Simulation summary

compound, symmetry, system, observed, theory, remark, volume [Å3/atom]
SrTaO3, P4/mbm, -, -, r2SCAN+D3(BJ)-ATM, -, 13.0
ScPtCoIn, F-43m, -, -, r2SCAN, -, 16.6
Ga2Al2N3As, Cmm2, -, -, PBEsol, -, 13.4
Hf5Pt3, P-4m2, +3% uniaxial deformation along [001], -, optPBE-vdW, -, 19.3
Bi4Sb2S3, P-3m1, -, -, rVV10, -, 29.7
MgAg2Al2, C2/m, under 3 GPa pressure, -, PBEsol, -, 16.7
Fe3N2, I4/mmm, -, -, r2SCAN, "not the ground state; doubtful: the cells may be in different spin or electronic states, so their differences needn't come from the stated change", 9.8
hcp Fe, -, under biaxial strain of +0.75% in the (11-20) plane, "unstrained Fe (Im-3m): volume 11.78 Å³/atom (298 K, diffraction)", PET-OMat-S (machine-learned potential), -, 10.3
La2Co2AlSi, P4mm, -, -, PBEsol, -, 19.8
ZnSe, -, +3% uniaxial deformation along [110], unstrained ZnSe (F-43m): volume 22.55 Å³/atom (diffraction), Stillinger-Weber (force field), -, 23.0
HfTi2In, Pmmm, -, -, HSE06, -, 19.5
SrAgAl6, P4/mmm, -, -, r2SCAN, -, 20.7
HfWSi, Pnma, -, -, HISS, -, 16.3
NiAu3Al8, Pm-3m, -, -, EAM (force field), -, 19.0
Al2Ga2P2AsSb, Pmm2, -, -, HSE06, -, 23.0
InAl4As2Sb3, Cm, -, -, LDA, -, 26.7
Y3PdAg2, P4/mmm, -, -, r2SCAN, -, 23.0
TaRu2, P6_3/mmc, -, -, r2SCAN+SOC, -, 15.0
rock salt CsI, -, -, CsI (Pm-3m): volume 47.62 Å³/atom (diffraction), MS0, -, 59.8
VGaF6, R-3, under biaxial strain of +2.25% in the (0001) plane, -, HSE06, -, 13.2
anatase HfO2, I41/amd, -1% uniaxial strain along [001], unstrained HfO2 (P21/c): volume 11.53 Å³/atom (diffraction), r2SCAN, -, 13.8
BaAuBSe3, C2/m, under 6 GPa pressure, -, MACE-MPA-0 (machine-learned potential), -, 23.1
TaAu, Cmme, -, -, MACE-MPA-0 (machine-learned potential), -, 18.0
kesterite Cu2ZnGeTe4, -, -2% uniaxial deformation along [100], -, SevenNet-l3i5 (machine-learned potential), -, 27.9